{"formula": "TlAlSiS4", "sg": "I222", "xc": "HSE06", "calculated band-gap energy [eV]": 4.38}
{"formula": "Ag2BeCl4", "sg": "Fd-3m", "xc": "r2SCAN", "magnetic moment [Bohr magnetons per atom]": 0.00}
{"formula": "GaAs with a GaSb content of 20% and beryllium doping of 10^18.16 cm⁻³, for a growth temperature of 400 °C and an anion share of 0.55", "xc": "VASP (PBEsol with hybrid band edges)", "remark": "an upper limit", "log10 of the compensating charge density in e/cm³": 12}
{"formula": "alpha-MoSi2", "case": "hydrogen in an interstitial position", "xc": "r2SCAN", "binding energy of an extra hydrogen atom to the host lattice [eV]": -1.50, "volume change on inserting one H atom [Å^3]": 3.4, "change in total magnetic moment of the cell on adding one H atom [μB]": 0.00}
{"formula": "Na3IrCl6", "sg": "P-31c, trigonal", "case": "hydrogen in an interstitial position", "xc": "r²SCAN, against HSE06's band edges", "donor level of interstitial hydrogen below the conduction-band minimum [eV]": 2.36, "EA − EV [eV]": 1.41, "trap depth of the deepest defect level, relative to the nearest band edge [eV]": 1.41}
{"formula": "DyCo2NiB2", "sg": "Cmmm, orthorhombic", "xc": "r2SCAN", "ρ [g/cm^3]": 9.24, "signed distance to the hull of all other phases (positive above) [meV per atom]": 21, "total DOS at the Fermi energy [per eV per atom]": 0.21}
{"formula": "Li4TaN3", "sg": "Ibca, orthorhombic", "case": "hydrogen in an interstitial position", "xc": "the study of a defect (r²SCAN, against HSE06's band edges)", "defect formation energy of interstitial hydrogen in the +1 charge state for EF at the top of the valence band [eV]": -0.77, "defect formation enthalpy at mid-gap EF under the growth conditions most favourable to the defect [eV]": 1.13}
{"formula": "GaN (2H polytype, 20 µm layer, dopant conc. 4E+15 cm⁻³)", "xc": "VASP (mBJ)", "VBR [V]": 3420, "electric field at αn = 10⁴ cm⁻¹ [MV/cm]": 4.12, "electron drift velocity under breakdown conditions [10⁷ cm/s]": 0.947}
{"formula": "TaNi6Sn", "sg": "Pmm2", "xc": "r2SCAN", "average volume per atom [A^3/atom]": 12.2}
{"formula": "defect chalcopyrite CdAl2S4", "sg": "I-4, tetragonal", "case": "start: r²SCAN", "xc": "G₀W₀@r²SCAN", "minimum direct G0W0 band gap (r2SCAN starting point) [eV]": 4.64, "r2SCAN-based G0W0 direct–fundamental gap difference [eV]": 0.04, "measured": "band gap 3.94 eV (single crystal, 85 K, transmittance and reflectance)"}
{"formula": "Rb2PtAs2", "sg": "Cmcm, orthorhombic", "xc": "DD-r²SCANH with spin-orbit coupling", "calculated band-gap energy [eV]": 1.34}
{"formula": "ZnIn2Al2O7", "sg": "R3m, rhombohedral", "xc": "TASK", "calculated Eg^dir − Eg (TASK) [eV]": 0.00}
{"formula": "Heusler Ni2HfAl", "sg": "Fm-3m", "case": "(331) surface, no spin", "xc": "r2SCAN", "surface energy γ [J m⁻²]": 2.16}
{"formula": "CsY3Te4", "sg": "R-3m, rhombohedral", "xc": "PBE", "ρ [g/cm^3]": 5.43, "signed distance to the hull of all other phases (positive above) [meV per atom]": 14, "cohesive energy Ec [eV/atom]": 4.24, "total DOS at the Fermi energy [per eV per atom]": 0.33}
{"formula": "CsC6", "sg": "R-3m", "case": "(0001) surface", "xc": "r²SCAN+rVV10", "surface energy γ [J m⁻²]": 0.38}
{"formula": "LiAuO2", "sg": "I4122, tetragonal", "xc": "r²SCAN+rVV10", "ρ [g/cm^3]": 8.47, "cohesive energy Ec [eV/atom]": 3.81}
{"formula": "H/Ge2Si3/methyl film carrying 1.2×10¹³ electrons/cm²", "xc": "VASP (PBE, rigid bands)", "bandgap Stark shift [meV]": 150, "capacitive equivalent oxide thickness (CET) [nm]": 1.78}
{"formula": "Pr2ThCo4I", "sg": "P-6m2, hexagonal", "case": "face: (1 1 2)", "xc": "r2SCAN", "average surface energy of the equilibrium crystal shape [J m⁻²]": 0.72, "percentage area of the main crystallographic form in the equilibrium habit [%]": 53, "elongation of the equilibrium morphology": 1}
{"formula": "cation-first AlGa3As4/Ga3InAs4 interface with Ga3InAs4 under −1% strain", "xc": "Our DFT code (LDA)", "remark": "positive if it keeps its carrier in the second material", "conduction band edge discontinuity at the interface [eV]": 0.397}
{"formula": "F on strained Si(111) (ε = +0.45%)", "xc": "VASP (PBE)", "remark": "counted from the hydrogen-terminated face", "induced surface stress [N/m]": -0.384}
{"formula": "Zr2HSe", "sg": "P3m1, trigonal", "case": "face: (0 0 1)", "xc": "BEEF-vdW, with faces that a learned potential relaxed and DFT didn't", "5 nm particle formation energy from slabs optimized with a machine learning potential rather than DFT [eV/atom]": -0.519}
{"formula": "Sr2TiGeO6", "sg": "Fm-3m, cubic", "case": "ion: H, by: interstitial, directions: 3", "xc": "PBEsol (on a learned potential's structures, which DFT didn't relax again where its forces were small, with any size correction from that potential's own relaxations)", "hydrogen interstitial migration energy for three-dimensional diffusion [eV]": 0.25}
{"formula": "HgPtV2O8", "sg": "C2/m, monoclinic", "case": "substitutional nitrogen on the oxygen site", "xc": "r2SCAN", "acceptor-related photoluminescence bandwidth (room temperature) [eV]": 0.48, "defect electron-phonon coupling strength (Huang-Rhys S)": 7.3}
{"formula": "CaHgO2", "sg": "R-3m, rhombohedral", "xc": "r²SCAN+rVV10", "ρ [g/cm^3]": 6.68, "signed distance to the hull of all other phases (positive above) [meV per atom]": -90, "cohesive energy Ec [eV/atom]": 4.12}
{"formula": "Co2VAl", "sg": "Fm-3m, cubic", "xc": "a learned potential, in random cells that it relaxed and DFT didn't", "ordering energy from a machine-learned potential [meV per atom]": 59}
{"formula": "SnSe grown at 500 °C (anion share 1) with Na at a doping level of 10^20.1 cm⁻³", "xc": "VASP (PBEsol with hybrid band edges)", "log10 of the p-type carrier density in 1/cm³": 20.10, "acceptor energy level [eV]": 0.00163, "supersaturation expressed as a chemical potential difference [eV]": 0.0184}
{"formula": "structure with chemical formula CHI2(CN)", "xc": "VASP (PBE-TS)", "molar lattice energy [kJ mol⁻¹]": 75.3, "molar volume Vm [cm³/mol]": 86.5}
{"formula": "RaHfS3", "sg": "Pm-3m, cubic", "xc": "r²SCAN+rVV10", "average volume per atom [A^3/atom]": 25.1}
{"formula": "rhombohedral LaAlO3", "xc": "r²SCAN+rVV10", "ρ [g/cm^3]": 6.57, "signed distance to the hull of all other phases (positive above) [meV per atom]": -104, "cohesive energy Ec [eV/atom]": 7.00, "measured": "density 6.51 g/cm³ (pseudocubic perovskite, single crystal, 298 K)"}
{"formula": "ilmenite-type TlSbO3", "sg": "R-3", "xc": "r²SCAN+rVV10", "magnetic moment [Bohr magnetons per atom]": 0.00}
{"formula": "Ca5Pt2As", "sg": "I4/mcm", "xc": "r2SCAN", "formation energy per atom [eV/atom]": -0.98}
{"formula": "SrLa2Cu2O6", "sg": "I4/mmm, tetragonal", "xc": "r2SCAN", "average volume per atom [A^3/atom]": 13.3}